Calculated properties

* CsBiZrS4 (No. 26): r2SCAN+rVV10 ρ 4.98 g/cm^3, energy above the lowest-energy combination of other phases -5 meV atom⁻¹, atomization energy per atom 4.41 eV per atom
* Cu3VTeS3 (R3m): r2SCAN E_form -0.62 eV per atom
* Ca2GaAs (Cmcm): r2SCAN net magnetic moment μ 0.00 μB per atom
* MnWO4 (No. 216): HSE06 mean atomic volume 27.7 A^3/atom; vs experimental value: MnWO4 (P2/c): volume = 11.58 Å³/atom (diffraction)
* Li2Y3CuGe3 (No. 38): r2SCAN E_form -0.79 eV per atom
* Cs2PbMo2O8 (No. 164): HSE06 calculated Eg (direct) 4.93 eV
* scheelite-type NaReO4: optB86b-vdW E_form -1.95 eV per atom; vs experimental value: formation enthalpy = -1.8 eV/atom (298.15 K)
* La9Ni2As8 (No. 166): r2SCAN ρ 6.14 g/cm^3, energy above the lowest-energy combination of other phases 30 meV atom⁻¹, atomization energy per atom 5.12 eV per atom, N(EF) 0.17 per eV per atom